Calculations on LaRh$_2$B$_2$C [I4/mmm] with r2SCAN yield a volume of 13.0 Å³/atom.
With PET-OMat-S (machine-learned potential), we obtain for B2 MgAg [Pm$\bar{3}$m] a volume of 18.5 Å³/atom. In experiments on it, the volume is 17.64 Å³/atom (diffraction).